formula & symmetry & system & functional & remark & result & experiment \\
\hline
MnN & P4/mmm & (100) surface plane & r²SCAN & - & H₂O adsorption energy ΔE_ads in the molecular state from r2SCAN -0.41 eV & - \\
Rb₂Li₃CuSeS₂ & C2/m & - & rev-vdW-DF2 & - & crystal density 3.53 g/cm^3; decomposition energy (negative if stable) 79 meV atom⁻¹ & - \\
Y₃Cu₄Si₄ & Immm & - & r²SCAN & - & elastic shear modulus 82 GPa; modulus of elasticity 198 GPa & - \\
Ag2Hg2SiSe3S2 & C2 & - & r²SCAN & - & elastic shear modulus 14 GPa; modulus of elasticity 37 GPa & - \\
Nb2MoO8 & Cmcm & (100) surface & r2SCAN+rVV10 & about 1.0 eV less on a face of like energy; a learned potential puts a cut that couldn't be used 0.06 J/m² lower; the crystal distorts in a learned potential & E_vac − E_VBM (semilocal DFT) 8.02 eV; electron affinity (semilocal DFT) 6.50 eV & - \\
ordered K₀.₈₇₅Li₀.₁₂₅Si & Pa3̄ & - & derived from HSE06, and from the study of doping limits (r2SCAN+rVV10, against HSE06's band edges) & - & energy difference between the n-type and p-type doping limits 2.06 eV & - \\
Pt5Cd3 & Pmmm & - & r²SCAN & - & crystal density 16.47 g/cm^3; decomposition energy (negative if stable) 12 meV atom⁻¹; cohesive energy 4.26 eV/atom; D(EF) 0.45 per eV per atom & - \\
Hf₃Ga₂B₄ & P3̄m1 & - & revTPSS & - & formation energy per atom -0.81 eV/atom & - \\
LiNiSn & P21/m & - & r²SCAN & - & bulk modulus B 81 GPa & - \\
Cs4Li4Cu2Ga2Se5S3 & C2 & - & HSEsol & - & computed band gap Eg 2.76 eV & - \\
LiAlGe₂N₄ & Pc & - & r²SCAN & - & formation energy per atom -0.76 eV/atom & - \\
Sn & I4/mmm & - & r2SCAN+rVV10, harmonic & - & r2SCAN wavenumber of the lowest Γ-point optical phonon (negative when imaginary) 132 cm⁻¹; highest zone-centre mode frequency from r²SCAN, neglecting LO–TO splitting 164 cm⁻¹; ω_min at cell-doubling q-points (r2SCAN, negative if imaginary) 27 cm⁻¹; phonon ω_min (r2SCAN, negative if imaginary, else 0) 0 cm⁻¹; maximum phonon energy ħω_max (r²SCAN) 165 cm⁻¹; mean phonon wavenumber at the r²SCAN level 95 cm⁻¹ & Sn (beta-Sn, body-centred tetragonal, I41/amd): highest zone-centre phonon = 125.1 cm⁻¹ (300 K, Raman scattering) \\